First-principles data

| Formula | Space group | Case | Method | Remark | Result | observed |
|---|---|---|---|---|---|---|
| LaNiO3 | Imma | - | hybrid DFT (HSE06) | - | largest spin moment on one atom 1.211 μB | - |
| Cu2ZrF8 | I422 | (101) surface, 4.7 Å film | DFT (PBEsol) | - | largest spin moment on one atom 0.707 μB | - |
| GdZnAsO | P4/nmm | (100) surface, 5.9 Å film | PBEsol+SOC | - | largest spin moment on one atom 6.723 μB; largest orbital moment on one atom, in size 0.041 μB | - |
| Ca4FePtO8 | Cmmm | - | hybrid DFT (HSE06) | - | largest spin moment on one atom 3.527 μB | - |
| VAlO$_{3}$ | P2$_{1}$/m | - | DFT-LDA | not the ground state | largest spin moment on one atom 2.123 μB | - |
| ErAgTe$_{2}$ | P$\bar{4}$2$_{1}$m | (001) face, 9.4 Å film | PBEsol+U | - | largest spin moment on one atom 2.915 μB | - |
| Li$_{2}$FeCoO$_{4}$ | Imm2 | - | N12 | - | largest spin moment on one atom 0.930 μB | - |
| MgLa$_{2}$MnO$_{6}$ | R$\bar{3}$ | (11$\bar{2}$0) face, 8.2 Å film | HISS | doubtful: the result may have an error that comes from the set-up or the analysis | largest spin moment on one atom 2.713 μB | - |
| rock-salt CrN | Fm-3m | - | hybrid DFT (HSE06) | not the ground state | largest spin moment on one atom 2.881 μB | ordered moment = 2.4 μB (for Cr, in the orthorhombic phase below the Néel point, by neutron diffraction) |
| Sr$_{3}$NiIrO$_{6}$ | R$\bar{3}$c | - | BEEF-vdW | doubtful: the moment doesn't fit the electron count, so bands are partly filled on this k-mesh | largest spin moment on one atom 1.388 μB | ordered moment = 1.5 μB (rhombohedral chain structure (K4CdCl6-type), for Ni, 2 K, neutron powder diffraction) |
| CmO$_{2}$ | Fm$\bar{3}$m | - | hybrid DFT (HSE06) | - | largest spin moment on one atom 5.816 μB | - |
| BaSrCrO4 | P21/m | (010) surface, 5.8 Å film | hybrid DFT (HSE06) | - | largest spin moment on one atom 1.604 μB | - |
| NiBi$_{2}$F$_{8}$ | C2/m | two-dimensional (2D) nanosheet, 2 layers | BEEF-vdW | not the ground state | largest spin moment on one atom 1.703 μB | - |
| FeIn2S4 | I-42m | (101) surface, 9.9 Å film | hybrid DFT (HSE06) | - | largest spin moment on one atom 3.363 μB | - |
| Li-aegirine (LiFeSi$_{2}$O$_{6}$) | C2/c | (110) face, 12.6 Å film | DFT (r2SCAN) | not the ground state | largest spin moment on one atom 4.014 μB | - |
| 2H-NbSe$_{2}$ | P6$_{3}$/mmc | vanadium dopant on a niobium site, 1 in 8 | rVV10 | - | largest spin moment on one atom 1.327 μB | - |